| Formula | Space group | Case | experiment | Theory | Remark | Result |
|---|---|---|---|---|---|---|
| Al1 O2 Tl1 | Fd-3m, No. 227 | - | Al1 O2 Tl1 (R-3m): volume 14.90 Å³/atom (diffraction) | DFT-PBE | - | volume 16.6 Å³ per atom |
| NiSb3 | Im-3 | - | - | PET-OMat-S (machine-learned potential) | - | lowest optical phonon at the zone centre (negative if imaginary) 60.16 cm⁻¹ |
| Ba1 Eu1 Hf1 O6 Ti1 | F-43m, No. 216 | -3% biaxial strain in the (001) plane | - | DFT-PBE | - | net moment 0.70 μB per atom |
| ordered W0.5Mo0.5S2 | P-3m1, No. 164 | -3% biaxial strain in the (0001) plane | - | PBE+D3(BJ) | - | energy relative to the unstrained cell 31.04 meV/atom; mean in-plane stress, positive in tension -9.866 GPa |
| L12 Ni3Pt | Pm-3m, No. 221 | +2.25% biaxial strain in the (001) plane | - | DFT-r2SCAN | - | density of states within about 0.2 eV of the Fermi level 1.290 states/eV per atom; mean Fermi velocity 2.805 10⁵ m/s; spin polarisation near the Fermi level -75.41 %; largest spin moment on one atom 0.884 μB |
| ordered Ta0.5Nb0.5N | P-6m2, No. 187 | -3.6% biaxial strain in the (0001) plane | - | DFT-PBEsol | - | strain normal to the (0001) plane 1.482 % |
| Nb2 O5 | Pmm2, No. 25 | +4.5% biaxial strain in the (001) plane | - | DFT (LDA) | - | hole mass (harmonic mean over directions) 1.960 m_e |
| SrSnHfZrO6 | R3m | -1.5% biaxial strain in the (0001) plane, other dimensions held | - | DFT-PBE | - | calculated band gap 3.25 eV |
| Hf1 O6 Zr2 | I4/mmm, No. 139 | - | - | HSE06@PBE | - | calculated smallest direct gap 5.587 eV |
| Co1 Fe2 Pd1 | P4/mmm, No. 123 | on the lattice of Fe2CoNi | - | DFT-PBEsol | - | mean Fermi velocity 3.163 10⁵ m/s; largest spin moment on one atom 2.380 μB |
| GeBiSbS4 | I-4m2 | - | - | DFT (LDA) | without LO-TO splitting | top optical phonon 231 cm⁻¹ |
| Nb1 O8 Ti3 | C2/m, No. 12 | -3% biaxial strain in the (001) plane, other dimensions held | - | DFT-PBEsol | - | energy relative to the unstrained cell 33.08 meV/atom; mean in-plane stress, positive in tension -16.07 GPa |